First-principles data

[DFT (r2SCAN)] MnOs₂Al₃ in Cmmm, #65, in the unit cell of MnFe₂Al₃: density of states within about 0.4 eV of the Fermi level = 0.563 states/eV per atom, highest zone-centre vibration of the computed cell = 398.6 cm⁻¹, largest spin moment on one atom = 3.245 μB
[DFT-LDA] KSrMg₄ in F4̄3m, #216: energy of formation = 0.02 eV/atom
[AM05] NiAu₂Ag in Cm, #8: density of states within about 0.4 eV of the Fermi level = 0.855 states/eV per atom
[hybrid DFT (HSE06)] Sc₂TiN in Immm, #71: volume = 16.8 Å³/atom
[MACE-MPA-0 (machine-learned potential)] Mg₃Au₂In in P4/mmm, #123: energy of formation = -0.44 eV/atom
[optB88-vdW] CdI2-type silicon disulfide: lowest optical phonon at the zone centre (negative if imaginary) = 225.4 cm⁻¹
[r2SCAN+D3(BJ)] SbO₂At in Cmcm, #63, under biaxial strain of +2% in the (001) plane: lowest optical phonon at the zone centre (negative if imaginary) = -36.50 cm⁻¹
[DFT (PBEsol)] LaCu2P2 in I4/mmm: volume = 16.3 Å³/atom
[hybrid DFT (HSE06)] LiCuIn₂Te₄ in I4̄2m, #121: lattice constant a = 6.326 Å, lattice constant c = 12.66 Å, density = 5.314 g/cm³, mean distance to the nearest neighbour = 2.677 Å, mean distance from Te to its 4 nearest neighbours = 2.742 Å
[DFT (PBEsol)] Zn4Pt2InAl in P-6m2: density of states within about 0.2 eV of the Fermi level = 0.241 states/eV per atom, shear modulus (Hill average) = 29.44 GPa, Young's modulus (Hill average) = 81.93 GPa, elastic constant C11 = 192.1 GPa, elastic constant C12 = 140.3 GPa, elastic constant C13 = 77.66 GPa
[HISS] TiCu₃ in Pm3̄m, #221: theoretical band gap = 0.00 eV
[HISS] Ta₅V in P2/m, #10: density of states within about 0.4 eV of the Fermi level = 0.943 states/eV per atom
[LAK] ZrRu₆P₄ in P6̄m2, #187: energy of formation = -0.77 eV/atom
[hybrid DFT (HSE06)] SrCaGe in F4̄3m, #216: volume = 34.4 Å³/atom; vs measured: SrCaGe (Pnma): volume 30.77 Å³/atom (diffraction)
[EAM (force field)] MoAu₆Al in P4/mmm, #123 (remark: not the ground state): shear modulus (Hill average) = 24.91 GPa, Young's modulus (Hill average) = 70.59 GPa, elastic constant C11 = 159.2 GPa, elastic constant C12 = 128.1 GPa, elastic constant C13 = 135.5 GPa, elastic constant C33 = 161.2 GPa
[DFT (r2SCAN)] CsRb₃Na₂P₂ in P3m1, #156: energy of formation = -0.36 eV/atom
[optPBE-vdW] tantalum nitride (TaN) in Pm3̄m, #221: density of states within about 0.2 eV of the Fermi level = 0.758 states/eV per atom
[MACE-MPA-0 (machine-learned potential)] In₂SeCl₄ in I4/mmm, #139: energy of formation = -0.70 eV/atom
[MACE-MPA-0 (machine-learned potential)] BaSrC2O6 in Pm: energy of formation = -2.44 eV/atom
[PET-MAD-S 1.6 (machine-learned potential)] In₂Ga₂AsSb₃ in Cm, #8, at p = 3 GPa: volume = 28.6 Å³/atom
[PET-OMat-S (machine-learned potential)] BaMg2Cu2 in I4/mmm, +0.75% uniaxial strain along [001]: lowest optical phonon at the zone centre (negative if imaginary) = 90.76 cm⁻¹
[hybrid DFT (HSE06)] B2 CoFe in Pm-3m, -2% biaxial strain in the (111) plane: net moment = 2.48 μB/atom; vs measured: unstrained CoFe (Pm-3m): saturation moment per atom 2.4 μB (nearly complete atomic order)
[DFT (PBEsol)] ZrGaIn2 in I4/mmm: elastic constant C13 = 46.82 GPa, elastic constant C33 = 172.5 GPa, elastic constant C44 = 66.09 GPa, Poisson's ratio (Hill average) = 0.228, longitudinal speed of sound in a polycrystal = 4.730 km/s, transverse speed of sound in a polycrystal = 2.808 km/s
[DFT (PBEsol)] YScPd2 in Fm-3m: density of states within about 0.2 eV of the Fermi level = 0.668 states/eV per atom, mean Fermi velocity = 5.984 10⁵ m/s, shear modulus (Hill average) = 30.26 GPa, Young's modulus (Hill average) = 83.15 GPa, elastic constant C11 = 154.3 GPa, elastic constant C12 = 87.53 GPa
[SCAN] Mo2WAl9 in Fmmm: density of states within about 0.4 eV of the Fermi level = 0.398 states/eV per atom
[BLYP] BaBiSe₃ in Imma, #74 (remark: doubtful: it includes the strain energy of another functional's geometry): energy of formation = -0.84 eV/atom
[rMS-RPBEl] Ir₂Ni in P3̄m1, #164: net moment = 0.12 μB/atom
[DFT (PBEsol)] Ba₃VSe₅ in I4/mcm, #140: net moment = 0.11 μB/atom
[PET-MAD-S 1.6 (machine-learned potential)] Cd₂Be₄S₃Se₃ in P3m1, #156: energy of formation = -0.90 eV/atom
[hybrid DFT (HSE06)] InAl4N2P3 in R3m, +1% biaxial strain in the (10-10) plane: theoretical smallest direct gap = 0.444 eV, energy relative to the unstrained cell = 2.252 meV/atom, mean in-plane stress, positive in tension = 2.139 GPa
[DFT (r2SCAN)] MgSc₂Ta in Cmmm, #65: energy of formation = 0.05 eV/atom
[DFT (r2SCAN)] Rb₂KPdF₆ in I4/m, #87: energy of formation = -2.43 eV/atom